DFT results

Ag3 Au1 In1 in R3m, no. 160 (+3% biaxial strain in the (0001) plane) was studied in PET-OMAD-S (machine-learned potential), where its mean atomic volume equals 18.4 Å3/atom. O4 Si1 Ti1 in Cmmm, no. 65 (+0.5% biaxial strain in the (001) plane) was studied in rigid-ion Morse (force field), where its lowest zone-center optical phonon frequency (negative if imaginary) equals 65.99 1/cm. CaZrC4 in P-1 (+3.6% biaxial strain in the (001) plane) was studied in PBEsol, where its total density of states (TDOS) at E$_{F}$ equals 0.269 states/eV per atom, its strain energy per atom equals 12.96 meV/atom and its direction-averaged in-plane stress σ$_{ip}$ (positive for tension) equals 4.634 GPa. Within PBE, Lu1 Nb1 Se4 in P-6m2, no. 187 (+1% biaxial strain in the (0001) plane) is found to have a near-Fermi-level density of states (DOS, window half-width ≈ 0.2 eV) of 1.114 states/eV per atom. ordered Ga$_{0.25}$Al$_{0.75}$Sb in R3m, no. 160 (-1.5% biaxial strain in the (0001) plane) was studied in PBE, where its strain energy per atom equals 4.843 meV/atom and its direction-averaged in-plane stress σ$_{ip}$ (positive for tension) equals -1.727 GPa. Cl4 Cu1 I2 Sr2 in I4/mmm, no. 139 (at 4.5 GPa) was studied in CHGNet 0.3.0 (machine-learned potential), where its mean atomic volume equals 27.9 Å3/atom. Within PET-OMat-S (machine-learned potential), Al2 Ni1 Rh1 in P4/mmm, no. 123 (remark: without LO-TO splitting) is found to have a highest-frequency Γ mode without LO–TO splitting of 387 1/cm. Within MACE-MPA-0+D3(BJ) (machine-learned potential), Hg1 O4 S1 in F-43m, no. 216 is found to have a formation enthalpy of -1.05 eV/atom. In the lab, Hg1 O4 S1 (Pmn21) shows a formation enthalpy of -166.6 kcal/mol (291 K). Within PBE, Pt1 S8 Zr3 in R-3m, no. 166 (-1% biaxial strain in the (11-20) plane) is found to have a cell parameter a of 7.364 Å, a lattice parameter c of 17.05 Å, a ρ$_{calc}$ of 4.477 g/cm³, a ⟨d$_{NN}$⟩ of 2.494 Å, a minimum first-shell distance around Zr of 2.558 Å and a longest Zr–neighbour distance in the first coordination sphere of 2.582 Å. Within PBEsol, C4 Si3 Ta1 in P3m1, no. 156 is found to have a formation enthalpy of -0.04 eV/atom. NiAg2Cu4 in I4mm was studied in PET-OMat-S (machine-learned potential), where its shear modulus (VRH average) equals 30.00 GPa, its Young's modulus (Voigt–Reuss–Hill average) equals 83.38 GPa, its single-crystal elastic constant C11 equals 152.7 GPa, its single-crystal elastic constant C12 equals 102.1 GPa, its single-crystal elastic constant C13 equals 123.3 GPa and its single-crystal elastic constant C33 equals 131.3 GPa. Within PBEsol, As1 K1 Na2 O4 in I-42m, no. 121 is found to have a mean atomic volume of 15.0 Å3/atom. Within PBE, tausonite (SrTiO$_{3}$) (started as Pm-3m) is found to have a mean atomic volume of 12.2 Å3/atom. In experiments on it, the volume is 11.85 Å³/atom (diffraction). InGa5P3As3 in P3m1 (at 4.5 GPa) was studied in WC, where its calculated E$_{g}$^dir equals 0.725 eV. Within PBEsol, CaPbPt6O8 in Pm-3 is found to have a formation enthalpy of -0.87 eV/atom. Within r²SCAN, PbGeSiO6 in P2 (on the lattice of SnGeSiO6) is found to have a calculated bandgap energy of 1.94 eV. Within PBE, ordered Zr$_{0.75}$Ti$_{0.25}$O$_{2}$ in I-42m, no. 121 (+0.75% biaxial strain in the (001) plane) is found to have a strain energy per atom of 1.853 meV/atom and a direction-averaged in-plane stress σ$_{ip}$ (positive for tension) of 3.463 GPa. Within rev-vdW-DF2, SrSnO2 in P4mm (remark: doubtful: the cell is unstable against strain in DFT) is found to have a single-crystal elastic constant C11 of 82.88 GPa, a single-crystal elastic constant C12 of 105.6 GPa, a single-crystal elastic constant C13 of 41.93 GPa, a single-crystal elastic constant C33 of 31.95 GPa and a single-crystal elastic constant C44 of 27.54 GPa. LiCa2InO4 in P4/mmm was studied in PBE, where its formation enthalpy equals -1.95 eV/atom. ordered ScIn$_{0.5}$Al$_{0.5}$O$_{3}$ in P-6m2, no. 187 was studied in SevenNet-l3i5+D3(BJ) (machine-learned potential), where its lowest zone-center optical phonon frequency (negative if imaginary) equals -77.42 1/cm. A 2D slab of S5 Se1 W3 (+2.25% uniaxial strain along a shortest lattice vector) was studied in GFN1-xTB (tight binding) (remark: doubtful), where its reciprocal of the direction-averaged inverse hole effective mass equals 0.688 m₀. MgCd3S2Se2 in Amm2 (+2.4% biaxial strain in the (010) plane) was studied in PBEsol, where its average electron effective mass equals 0.11 m₀. Ta4VC5 in C2/m (at 9 GPa) was studied in SCAN, where its near-Fermi-level density of states (DOS, window half-width ≈ 0.2 eV) equals 0.324 states/eV per atom. Within PET-OMat-S (machine-learned potential), Al1 As1 B1 Sb1 in R3m, no. 160 (-0.75% biaxial strain in the (0001) plane) (remark: doubtful: it relaxed to a cell whose proportions differ from the given one's by over 8%) is found to have a strain energy per atom of 0.645 meV/atom and a direction-averaged in-plane stress σ$_{ip}$ (positive for tension) of -0.442 GPa.